First-principles data

At the PET-OMAD-S (machine-learned potential) level, Ag2HgSnS2Se2 in Fmm2, No. 42 (+1.2% (001) biaxial strain) shows a volume per atom of 25.7 A^3/atom.

According to PBEsol, Ta2NiAl3 in P63/mmc (at 5 GPa) has a volume per atom of 14.1 A^3/atom.

According to SCAN, Ca2RuN2 in I4/mmm, No. 139 has a volume per atom of 16.0 A^3/atom.

At the r2SCAN level, Rb2CdZnF6 in Fm-3m shows a volume per atom of 15.5 A^3/atom.

According to r2SCAN, Ta3Au2 in I4/mmm, No. 139 has a volume per atom of 17.6 A^3/atom.

According to MACE-MPA-0 (machine-learned potential), InGaAl2Sb4 in C2/m, No. 12 has a volume per atom of 25.1 A^3/atom.

At the r2SCAN level, strontium aluminate in C2, No. 5 (+1.5% (010) biaxial strain) shows a volume per atom of 14.0 A^3/atom. Experiment gives unstrained SrAl2O4 (P21) a volume of 13.71 Å³/atom (diffraction).

At the r2SCAN level, CrCo2Al in I4/mmm, No. 139 shows a volume per atom of 11.4 A^3/atom.